Computed values

## Cd2SnGeO6 (space group R3, No. 146)
PET-MAD-S 1.6 (machine-learned potential) results
average volume per atom: 11 Å^3/atom

## β-KBiS2
r²SCAN results
average volume per atom: 27 Å^3/atom
lab value: volume = 27.18 Å³/atom (293 K, diffraction)

## Cd4Hg2SSe5 (space group P3m1, No. 156), +1% [0001] uniaxial strain, lateral dimensions fixed
PET-OMat-S (machine-learned potential) results
E(ε) − E(0): 0.686 meV/atom
tension-positive uniaxial stress: 0.732 GPa

## ordered ZnS0.625Se0.375 (space group P3m1, No. 156), (0001) biaxial strain, ε = +3%
HSE06@PBE results
calculated band gap: 2.5 eV

## cubic perovskite KNiF3 (space group Pm-3m)
RPBE results
formation energy per atom: -2.4 eV/atom

## SnI4 (space group P-43m, No. 215)
GW (G₀W₀@PBE) results
calculated minimum direct energy gap: 2.532 eV
lab value: SnI4 (Pa-3): optical gap = 2.6 eV (film, UV-vis absorption)

## ordered W0.5Mo0.5O3 (space group P21, No. 4), +2% [100] uniaxial strain
GGA-PBEsol results
a-axis lattice constant: 3.978 angstrom
b-axis lattice constant: 7.550 angstrom
lattice constant c: 7.374 angstrom
ρ: 5.635 g/cm³
mean nearest-neighbor separation: 1.790 angstrom
shortest O nearest-neighbour distance: 1.727 angstrom

## BaBi2Pb (space group P4/mmm, No. 123)
r²SCAN+rVV10 results
C33: 67.74 GPa
C44: 25.79 GPa
polycrystalline Poisson's ratio ν (Hill average): 0.315
longitudinal sound speed in the polycrystalline material: 2.627 km s⁻¹
speed of sound (shear waves, polycrystal): 1.366 km s⁻¹
θD from elastic constants: 141.4 K

## YTaO4 (space group Pmn21, No. 31)
GGA-PBEsol results
wavenumber of the lowest-lying optical phonon at the Brillouin zone centre (negative if imaginary): 18.91 1/cm

## NbCo2Ru (space group P4/mmm, No. 123)
r²SCAN results
average volume per atom: 13 Å^3/atom

## CdSiS3, free-standing 2D crystal
DFT-LDA results
remark: doubtful
electron work function: 5.1 eV

## SnWS4 (space group P2/m, No. 10), at the lattice parameters of SnWSe4
rev-vdW-DF2 results
remark: doubtful
average DOS within approximately ±0.2 eV of the Fermi level: 0.206 states/eV per atom